Simulation summary

r2SCAN+rVV10 run on ScIn3Se6 [R-3m, No. 166] finished: volume = 24.9 Å³ per atom
r2SCAN+rVV10 run on AuGeAs [Cc, No. 9], no spin finished: volume = 21.3 Å³ per atom
r2SCAN+rVV10 run on ZrWO5 [P21/c] finished: volume = 12.1 Å³ per atom
r2SCAN+rVV10 run on AgAuCF6 [P21, No. 4] finished: volume = 13.8 Å³ per atom
r2SCAN+rVV10 run on Bi2B9S9 [P-3m1, No. 164] finished: volume = 17.3 Å³ per atom
r2SCAN+U run on MnFe6In4SnO18 [P312] finished: volume = 11.7 Å³ per atom
r²SCAN run on cristobalite-type PON [I212121, No. 24] finished: volume = 12.4 Å³ per atom
r²SCAN run on CoGaAl2 [C2/m, No. 12], no spin finished: volume = 14.3 Å³ per atom
r2SCAN+rVV10 run on GeWTe3 [C2/m, No. 12] finished: volume = 28.4 Å³ per atom
r2SCAN+U run on Li2CuO2 [Immm, No. 71] finished: volume = 9.7 Å³ per atom [experiment: volume = 9.62 Å³/atom (diffraction)]
r²SCAN run on MnNiAs [P-62m, No. 189] finished: volume = 13.7 Å³ per atom
r²SCAN run on LiCaAs [P4/nmm] finished: volume = 20.7 Å³ per atom
r²SCAN run on LiNi2IrO6 [R3] finished: volume = 9.4 Å³ per atom
r²SCAN run on LaCmAu2 [C2/m, No. 12] finished: volume = 26.4 Å³ per atom
r²SCAN run on Hf4Mn3Co2Ga3 [C2/m, No. 12] finished: volume = 15.5 Å³ per atom
r2SCAN+rVV10 run on Cs4Pt(N3)2 [I-42d] finished: volume = 26.5 Å³ per atom
r²SCAN run on Zn2Ga2O5 [P63/mmc, No. 194] finished: volume = 10.9 Å³ per atom
r2SCAN+U+rVV10 run on BiTi2O5 [C2/m, No. 12] finished: volume = 13.2 Å³ per atom
r²SCAN run on Y3Ge [Pnma, No. 62] finished: volume = 28.4 Å³ per atom
r²SCAN run on TiMnH [Pmma] finished: volume = 10.3 Å³ per atom
r2SCAN+U+rVV10 run on AuCr2SbO4 [P21/c, No. 14] finished: volume = 12.8 Å³ per atom
r2SCAN+rVV10 run on PtMoS4 [P42/mcm, No. 132] finished: volume = 25.4 Å³ per atom
HSE06 run on LiMg8Mn2ScV3O15 [Cm] finished: volume = 9.7 Å³ per atom
r2SCAN+rVV10 run on AgSn2Bi3 [P4/mmm] finished: volume = 30.0 Å³ per atom